Simulation summary

With SevenNet-l3i5 (machine-learned potential), we obtain for ordered In0.4Ga0.4Al0.2Sb (Imm2, No. 44) (+3% biaxial strain in the (001) plane) a mean atomic volume of 33.3 Å³/atom. Calculations on BaSrHf2O6 (P4/mmm) (+1.6% biaxial strain in the (001) plane) with GGA-PBE yield a mean atomic volume of 15.0 Å³/atom. In experiments on unstrained HfMn2 (P63/mmc), the volume is 14.79 Å³/atom (diffraction). With PET-MAD-S 1.6 (machine-learned potential), we obtain for HfMn2 (P6_3/mmc, No. 194) (+2% biaxial strain in the (11-20) plane) a mean atomic volume of 14.0 Å³/atom. Calculations on Li6NiCl8 (Fm-3m) with MACE-MPA-0 (machine-learned potential) yield a mean atomic volume of 18.2 Å³/atom. With GGA-PBEsol, we obtain for MgO3Zn2 (Cmc2_1, No. 36) (-3% uniaxial strain along [010]) a mean atomic volume of 11.8 Å³/atom. Calculations on LuScAl2O6 (P4/mmm) with SevenNet-0 (machine-learned potential) yield a mean atomic volume of 9.9 Å³/atom. With GGA-PBEsol, we obtain for L21 GeNi2Zn (at 1.5 GPa) a mean atomic volume of 11.6 Å³/atom. Calculations on B3As2Sb (P3m1) (-0.8% uniaxial strain along [0001]) with GGA-PBEsol yield a mean atomic volume of 15.0 Å³/atom. Calculations on MoSe8TiZr2 (P2/m, No. 10) with rev-vdW-DF2 yield a mean atomic volume of 22.7 Å³/atom. Measurements on C (Fd-3m) at ambient pressure find a volume of 5.67 Å³/atom (diffraction). With SCC-DFTB (tight binding), we obtain for cubic diamond (C) (at 6 GPa) a mean atomic volume of 5.6 Å³/atom. Calculations on O6PbSc2Zr (I-42m, No. 121) with SevenNet-l3i5 (machine-learned potential) yield a mean atomic volume of 12.9 Å³/atom. In the lab, unstrained CdTe (F-43m) shows a volume of 34.01 Å³/atom (diffraction). Calculations on wurtzite CdTe (+0.5% biaxial strain in the (0001) plane) with GGA-PBEsol yield a mean atomic volume of 34.4 Å³/atom. Calculations on Cd3Bi2S2Cl8 (C2/m) with PBE+D3(BJ) yield a mean atomic volume of 26.1 Å³/atom. Calculations on AlCr4CuS8 (F-43m, No. 216) with GGA-PBE yield a mean atomic volume of 17.7 Å³/atom. With PET-OMat-S (machine-learned potential), we obtain for CHfNNb (R3m, No. 160) a mean atomic volume of 11.7 Å³/atom. With r²SCAN, we obtain for Al12ScTi3 (P4mm, No. 99) a mean atomic volume of 16.0 Å³/atom.